Computed values

Compound  Space group  Method  Volume [Å³ per atom]  expt.
monoclinic BiO2  C2/c  r²SCAN  14.3  volume 13.98 Å³/atom (diffraction)
LiGaGe2P4  I-42m  r2SCAN+rVV10  19.8  -
tetragonal Ge2OS7Si2  I4_1/a  r²SCAN  24.4  -
orthorhombic O6WY2  Pbcn  HSE  12.8  O6WY2 (P212121): volume 12.98 Å³/atom (diffraction)
cubic GaLiNbRh  F-43m  r²SCAN  14.2  -
tetragonal GaLiS2  I-42d  r2SCAN+rVV10  19.7  GaLiS2 (Pna21): volume 20.01 Å³/atom (diffraction)
BaMg2Te3  Cmcm  r²SCAN  32.3  -
orthorhombic Hg2KMo2NbSe4Te2  Amm2  r2SCAN+rVV10  24.2  -